NiAs-type MnBi: calculated and measured properties

Net moment: calculated: r2SCAN+rVV10 1.95 μB/atom; PBEsol 1.683 μB/atom; rSCAN 1.974 μB/atom; r2SCAN 1.975 μB/atom; optB88-vdW 1.712 μB/atom | experiment: 1.98 μB (saturation moment per atom, 0 K); 1.92 μB (saturation moment per atom, NiAs type, low-temperature phase); 1.9 μB (saturation moment per atom, NiAs type); 2.05 μB (saturation moment per atom, 5 K, SQUID magnetometry)
Density: calculated: r2SCAN+rVV10 9.22 g/cm³; r2SCAN 9.01 g/cm³ | experiment: 8.8 g/cm³ (hexagonal); 9.013 g/cm³ (low-temperature phase (LTP), calculated from unit cell); 9040 kg/m³, or 9.04 g/cm³ (NiAs type)
Formation energy: calculated: r2SCAN+rVV10 -0.051 eV/atom; r2SCAN -0.045 eV/atom | experiment: -19.61 kJ/mol, or -0.1016 eV/atom (formation enthalpy, powder); -4.7 kcal/mol, or -0.102 eV/atom (formation enthalpy, 298 K)